DFT results

- ScSeI (space group Pmmn): the study of doping limits (r²SCAN+rVV10, against HSE06's band edges) n-type doping limit below the conduction band minimum -0.38 eV, p-type doping limit relative to the valence band maximum -0.04 eV
- MgGeP2 (space group I-42d): r²SCAN with spin-orbit coupling Rashba contribution to the spin texture at the conduction band edge (r2SCAN) 0.00 %, fraction of the CBM spin texture along a single axis (r2SCAN) 50 %, overall single-axis fraction of the CBM spin texture (r2SCAN) 50 %, valence-band-edge valley splitting calculated with r²SCAN 0.000 meV
- SrGa₂S₄ (space group Fddd): r²SCAN ΔE_f -1.38 eV atom⁻¹
- Ba2SrB18 (space group P4/mmm), interstitial N: r²SCAN binding energy of an extra nitrogen atom to the host lattice -1.20 eV, lattice volume expansion due to a single nitrogen interstitial 15.9 Å³, difference in total cell magnetic moment (with minus without one interstitial N atom) 0.00 Bohr magnetons
- Cr₂VO₆ (space group P4₂/mnm): r²SCAN particle elongation (Gibbs–Wulff construction) 1.55, ECS flatness 1, proportion of the equilibrium particle surface occupied by the dominant facet type 53 %, weighted surface energy of the Wulff shape 0.968 J/m2, ΔE_f (5 nm particle) -2.284 eV atom⁻¹, particle sphericity from the Wulff construction 0.91
- Sc₆Pd₇Ga₁₆ (space group Fm-3m), (1 1 0) surface: r²SCAN γ_surf 1.09 J/m2
- RhSe2Cl7 (space group P21/c): DD-r²SCANH with spin-orbit coupling lowest direct band-to-band transition energy minus band gap in DD-r2SCANH 0.03 eV
- D03 LaMg₃: r²SCAN total magnetic moment per atom 0.00 μ_B/atom
- Er3Pd4Al4 (space group Immm): r²SCAN ΔE_f -0.91 eV atom⁻¹
- FeCoGe₄ (space group Cmmm): r²SCAN maximum local moment m_max 0.82 Bohr magnetons, μ_0M_s 0.12 T, absolute spin polarisation at the Fermi level 98 %, ferromagnetic stabilization energy relative to the lowest competing magnetic order 11 meV per magnetic atom
- wurtz-kesterite Li₂ZnSnS₄: r²SCAN+rVV10 shear elastic modulus 20 GPa, E-modulus 52 GPa
- YAl₃N₄ (space group Cm), Se interstitial: r²SCAN (remark: with the framework broken) binding energy of an extra selenium atom to the host lattice -1.73 eV
- InAsTe3 (space group P21/m), neutral Te vacancy: r²SCAN+rVV10 vacancy-induced change in total magnetic moment 0.00 Bohr magnetons
- Ca₃Ga₃NbSi₂O₁₄ (space group P321): r²SCAN density 4.13 g/cm^3, ΔE vs. competing phases 10 meV atom⁻¹, cohesive energy per atom 5.93 eV atom⁻¹ [observed: density 4.15 g/cm³ (langasite type, single crystal, 298 K)]
- PmNiSi₃ (space group I4mm): r²SCAN (remark: 4f moments left out) total magnetic moment per atom 0.00 μ_B/atom
- WTe₇S₈O₃₂ (space group P1): r²SCAN shear elastic modulus 16 GPa, E-modulus 39 GPa
- Mg2BN2Br (space group C2/c), (11-1) surface: r²SCAN γ_surf 0.64 J/m2
- Hf₃Be₂B₄ (space group C2/m), (0 0 1) surface: r²SCAN γ_surf 2.83 J/m2
- Ti₂AuAl (space group I4/mmm): r²SCAN bulk modulus B 137 GPa
- HgIn2S4 (space group Fd-3m): HSE calculated band-gap energy 1.49 eV [observed: band gap 2.0 eV (spinel, 300 K, direct, optical)]
- MgGeO3 (space group Pbca): HSE calculated band-gap energy 4.99 eV [observed: optical gap 5.68 eV (polycrystal, 295 K, diffuse reflectance)]
- In2SbP (space group I-42d), temperature: 300, bands: hse06, carriers: electrons, doping: 19: phonons at Γ and the response to a field (r²SCAN) AMSET input static dielectric constant ε_0 15.5, effective PO phonon energy ħω_PO 31 meV
- Zn3Bi4Sb2 (space group P-1), (10-1) surface: r²SCAN+rVV10 γ_surf 0.39 J/m2
- Cu₂BeGeS₄ (space group I-4): r²SCAN ΔE_f -0.62 eV atom⁻¹